Formula; Space group; Case; Theory; Remark; Result; expt.
NiSi2; I4/mmm, No. 139; -; PET-OMat-S (machine-learned potential); -; volume 12.8 Å³/atom; NiSi2 (Fm-3m): volume 13.17 Å³/atom (diffraction)
BaZnCd2O4; P4/mmm; -; PBEsol; -; formation energy -1.12 eV/atom; -
AlLi2Tl; Fm-3m, No. 225; -; vdW-DF2; doubtful; mean Fermi velocity 12.18 10⁵ m/s; -
AlInO3; Imma, No. 74; -; MACE-MPA-0 (machine-learned potential); -; bulk modulus 179 GPa; -
Ge3Si2Sn; C222, No. 21; -; GFN1-xTB (tight binding); -; volume 24.4 Å³/atom; -
FeIrNiPt; P2/m, No. 10; -; PBEsol; not the ground state; magnetic moment 1.02 μB/atom; -
Rb2TaNbO6; P4/mmm; -; MACE-MPA-0 (machine-learned potential); -; "shear modulus (Hill average) 112.8 GPa; Young's modulus (Hill average) 276.9 GPa; elastic constant C11 343.4 GPa; elastic constant C12 81.68 GPa; elastic constant C13 81.25 GPa; elastic constant C33 344.8 GPa"; -
ordered TiS1.5Se0.5; -; 2D sheet; HSE06; -; theoretical smallest direct gap 0.550 eV; -
OsMnCoSi; F-43m; -; PBEsol; -; "density of states within about 0.2 eV of the Fermi level 0.584 states/eV per atom; mean Fermi velocity 2.007 10⁵ m/s; spin polarisation near the Fermi level 98.30 %; shear modulus (Hill average) 106.9 GPa; Young's modulus (Hill average) 283.6 GPa; elastic constant C11 364.8 GPa"; -
RuIrCuNi; P4mm; -; PBEsol; -; "density of states within about 0.2 eV of the Fermi level 0.870 states/eV per atom; mean Fermi velocity 3.368 10⁵ m/s; Drude plasma energy (mean over directions) 5.154 eV; Drude plasma energy (in the basal plane) 5.596 eV; Drude plasma energy (along c) 4.130 eV; resistivity times mean free path, ρλ (mean over directions) 8.434 10⁻¹⁶ Ω m²"; -
MgZn3O4; P3m1; -2.4% biaxial strain in the (0001) plane; PBEsol; -; theoretical smallest direct gap 0.977 eV; MgZn3O4 (alloy, P63mc): band gap 3.83 eV (film, optical absorption)
Ag2O7P2Pd; C2/c, No. 15; (010) in-plane biaxial strain of -1%; PBE; -; "lattice constant a 16.33 Å; lattice constant b 5.779 Å; lattice constant c 8.537 Å; density 4.768 g/cm³; mean distance to the nearest neighbour 1.713 Å; shortest distance from O to its first shell of neighbours 1.511 Å"; Ag2O7P2Pd (C2/c): a = 15.739, b = 5.718, c = 8.187 Å (single crystal, 293 K, single-crystal X-ray diffraction, on the paper's own axes)
Ag2Zn; I4/mmm, No. 139; -; r2SCAN; -; "density of states within about 0.2 eV of the Fermi level 0.277 states/eV per atom; mean Fermi velocity 11.89 10⁵ m/s"; -
CuF8Na4Pd; P-1, No. 2; (001) in-plane biaxial strain of -1.2%; r2SCAN; -; "lattice constant a 3.249 Å; lattice constant b 5.673 Å; lattice constant c 9.437 Å; density 3.961 g/cm³; mean distance to the nearest neighbour 2.025 Å; shortest distance from F to its first shell of neighbours 1.899 Å"; -
ordered Hf0.375Zr0.625N; P-6m2, No. 187; ordered P-6m2 structure with 38% unlike-atom pairs; LDA; -; density of states within about 0.4 eV of the Fermi level 0.249 states/eV per atom; -
CdHgS2; R3m; -2.4% biaxial strain in the (0001) plane; HSE06@PBE; -; theoretical smallest direct gap 1.020 eV; -
N3NbTaV; P-6m2, No. 187; ordered P-6m2 structure with 0% unlike-atom pairs; LAK; doubtful: it includes the strain energy of another functional's geometry; formation energy -1.21 eV/atom; -
low cristobalite (O2Si); -; +2.25% [001]/[100] shear strain; HSE06; -; theoretical smallest direct gap 7.550 eV; unstrained O2Si (P42/mnm): optical gap 8.75 eV (single crystal, 290 K, optical absorption threshold)
PtAl; R-3m; -; PET-OMat-S (machine-learned potential); -; elastic Debye temperature 234.1 K; -
Hf2NbO8Zr; C222, No. 21; -; MACE-MPA-0 (machine-learned potential); without LO-TO splitting; highest zone-center phonon 637 cm-1; -
AlO3Sc; Cm, No. 8; -; SevenNet-l3i5 (machine-learned potential); -; lowest optical phonon at the zone centre (negative if imaginary) 108.9 cm⁻¹; -
Co2Ni3Si10; Immm, No. 71; +3% [100] uniaxial strain; LDA; doubtful: the average over energy may be far from the value at the Fermi level itself, and can even change the other way; density of states within about 0.4 eV of the Fermi level 0.188 states/eV per atom; -
HfO5W; I4mm, No. 107; -; HSE06; -; theoretical band gap 2.99 eV; -
Nb4Pd3P8; P-4m2; -; PBE; -; "density 6.734 g/cm³; mean distance to the nearest neighbour 2.516 Å; lattice constant a 3.596 Å; lattice constant c 17.90 Å; mean distance from the Pd site to its first shell of neighbours 2.498 Å"; -
O3W; Pm-3m, No. 221; -1.5% [001] uniaxial strain; PBEsol; doubtful; electron effective mass 0.23 m_e; unstrained O3W (P21/c): electron mass 0.9 m_e (298 K, approximate value)
ordered AlP0.75As0.25; R3m, No. 160; -; GFN1-xTB (tight binding); -; bulk modulus 69 GPa; -
ordered Ge0.2Si0.8; R-3m, No. 166; +3.6% [11-20]/[1-100] shear strain; Tersoff (force field); -; "energy relative to the unstrained cell 4.846 meV/atom; shear stress 2.096 GPa"; -
ordered Ga0.2Al0.8P; Imm2, No. 44; +1% [010] uniaxial strain; PBE+D3(BJ); -; theoretical band gap 1.54 eV; -
Nb2O8TiW; Cm, No. 8; +1.5% [001] uniaxial strain; r2SCAN; -; volume 12.8 Å³/atom; -
Au3NaS2; C2/m, No. 12; -; PBE; -; "density 7.562 g/cm³; mean distance to the nearest neighbour 2.428 Å; lattice constant a 17.56 Å; lattice constant b 4.440 Å; lattice constant c 8.384 Å; β of the conventional cell 114.3 °"; -
InAs; P63mc; on the lattice of InSb; PBE; without LO-TO splitting; highest zone-center phonon 151 cm-1; unstrained InAs (F-43m): highest zone-centre phonon 214.8 cm⁻¹
N6Nb5Ta; C2/m, No. 12; (001) in-plane biaxial strain of +2%; PBEsol; -; "longest distance from N to its first shell of neighbours 2.266 Å; strain normal to the (001) plane -1.533 %"; -